Simulation summary

Q: What does HSE06 hybrid DFT give for PdO2 [Pnnm]?
A: The calculated direct band gap is 2.41 eV.

Q: What does r2SCAN meta-GGA give for a (001) slab of Ti4AgGa7Al4 intermetallic [Pmmm] (another termination)?
A: The surface formation energy is 1.5 J/m².

Q: What does r2SCAN meta-GGA give for Mg2HfZr4TiN8 [C2/m]?
A: The formation enthalpy is -1.8 eV/atom.

Q: What does r2SCAN meta-GGA give for gallium aluminum phosphide (GaAlP2) [Pna2_1]?
A: The density ρ is 3.22 g/cm3, the energy above the convex hull of competing phases is 11 meV per atom and the cohesive energy Ec is 3.92 eV/atom.

Task: estimate the HSE06 hybrid DFT result for rock-salt MgSe [Fm-3m] (carriers: both).
Answer: HSE06 minimum same-k energy spacing from the lowest conduction band to the next near the conduction band minimum (up to 5 eV) 2.10 eV, hole mass mh along the lowest-mass direction with the HSE06 hybrid functional 0.90 m0, HSE06-calculated hole mass mh along the highest-mass direction 0.90 m0, assured m*_DOS,h (HSE06) 1.48 m0, valence band complexity factor Nv*K* from HSE06 2.1 and assured HSE06 complexity factor for holes 2.1

Q: What does HSE06 hybrid DFT give for vanadium oxide (VO) [Pmmn]?
A: The calculated direct band gap is 3.60 eV, the density ρ is 5.64 g/cm3 and the energy above the convex hull of competing phases is -39 meV per atom.
Measurements on VO (Fm-3m) find a density of 5.758 g/cm³.

Task: estimate the r2SCAN meta-GGA result for Li2CuNbS4 [P-42m].
Answer: formation enthalpy -1.1 eV/atom

Q: What does r2SCAN+U give for manganese titanium oxide (MnTi23O48) [Cm]?
A: The density ρ is 3.73 g/cm3 and the energy above the convex hull of competing phases is 14 meV per atom.

Task: estimate the r2SCAN meta-GGA result for cadmium zirconium oxide (CdZrO3) [Pnma].
Answer: shear modulus 78 GPa and tensile modulus 205 GPa

Q: What does r2SCAN meta-GGA give for Cu4Hf7S16 [R-3m]?
A: The magnetic moment is 0.0 Bohr magnetons per atom.

Task: estimate the r2SCAN meta-GGA result for rhodium hafnium germanide (Rh2HfGe) [I4/mmm].
Answer: magnetic moment 0.0 Bohr magnetons per atom

Task: estimate the HSE06 hybrid DFT result for calcium tin oxide (CaSnO3) [R-3].
Answer: calculated energy gap 4.8 eV
In experiments on it, the band gap is 4.4 eV (powder, optical absorption).

Task: estimate the r2SCAN+rVV10 result for yttrium scandium carbide (YSc3C3) [P2_13].
Answer: calculated direct band gap 0.74 eV

Task: estimate the DD-r2SCANH with spin-orbit coupling result for Zn3BeTe4 [R3m].
Answer: calculated energy gap 2.6 eV

Task: estimate the r2SCAN meta-GGA result for LaMoSbO6 [P2_1/c].
Answer: K0 39 GPa

Task: estimate the r2SCAN meta-GGA result for CuAlGeSiP4 [Pc].
Answer: density ρ 3.45 g/cm3, energy above the convex hull of competing phases 12 meV per atom and cohesive energy Ec 4.04 eV/atom

Q: What does r2SCAN+rVV10 give for sodium vanadium selenide (Na3VSe4) [Pna2_1]?
A: The cell volume per atom is 25 Å³/atom.

Task: estimate the r2SCAN meta-GGA result for Mn2Co2NiRhSn2 [P-4m2].
Answer: magnetic moment 1.4 Bohr magnetons per atom

Task: estimate the r2SCAN meta-GGA result for NiZnAs [F-43m].
Answer: magnetic moment 0.0 Bohr magnetons per atom

Q: What does RPBE give for a (211) slab of Ba5Ga2 intermetallic [Ibam] (remark: on (211), next to Ba and Ga)?
A: The DFT-RPBE N2 dissociation barrier starting from the gas-phase molecule is 0.13 eV, the RPBE energy barrier for N2 dissociation from the molecularly adsorbed state is 1.02 eV and the final-state energy EFS for N2 dissociation (adjacent fragments, RPBE) is -1.69 eV.

Q: What does r2SCAN meta-GGA give for a (100) slab of bismuth platinum oxide (Bi2PtO4) [P4/ncc]?
A: The surface formation energy is 0.5 J/m².

Q: What does r2SCAN meta-GGA give for niobium oxide (Nb2O5) [P4/n]?
A: The formation enthalpy is -2.8 eV/atom.
Experiment gives Nb2O5 (phase not stated) a formation enthalpy of -2.868 eV/atom (298 K).

Q: What does r2SCAN meta-GGA give for a (001) slab of niobium boride (Nb3B4) [Immm]?
A: The surface formation energy is 3.2 J/m².

Task: estimate the r2SCAN+rVV10 result for t-BaSnF4.
Answer: magnetic moment 0.0 Bohr magnetons per atom